{"formula": "indium gallium phosphide (InGa2P3)", "sg": "Imm2", "xc": "PBEsol", "a-axis length [Å]": 3.937, "unit cell dimension b [Å]": 11.83, "unit-cell edge length c [Å]": 5.595, "mass density [g/cm^3]": 4.425, "mean nearest-neighbour distance [Å]": 2.381, "minimum nearest-neighbour distance [Å]": 2.353}
{"formula": "rhombohedral CrBr3", "xc": "rev-vdW-DF2", "a-axis length [Å]": 6.322, "unit-cell edge length c [Å]": 18.22, "mass density [g/cm^3]": 4.609, "mean nearest-neighbour distance [Å]": 2.503, "average spacing between adjacent layers [Å]": 6.073, "lab value": "a = 6.302, c = 18.332 Å (rhombohedral BiI3 type, 300 K, hexagonal setting, powder diffraction), density = 4.68 g/cm³"}
{"formula": "titanium tungsten oxide (TiWO5)", "sg": "Pmc21", "xc": "PBE", "a-axis length [Å]": 3.493, "unit cell dimension b [Å]": 5.572, "unit-cell edge length c [Å]": 11.93}
{"formula": "NaCl-type HfC", "xc": "PBEsol", "a-axis length [Å]": 4.617, "mass density [g/cm^3]": 12.86, "mean nearest-neighbour distance [Å]": 2.308, "minimum nearest-neighbour distance [Å]": 2.308, "lab value": "a = 4.635 Å, density = 12.67 g/cm³ (fcc)"}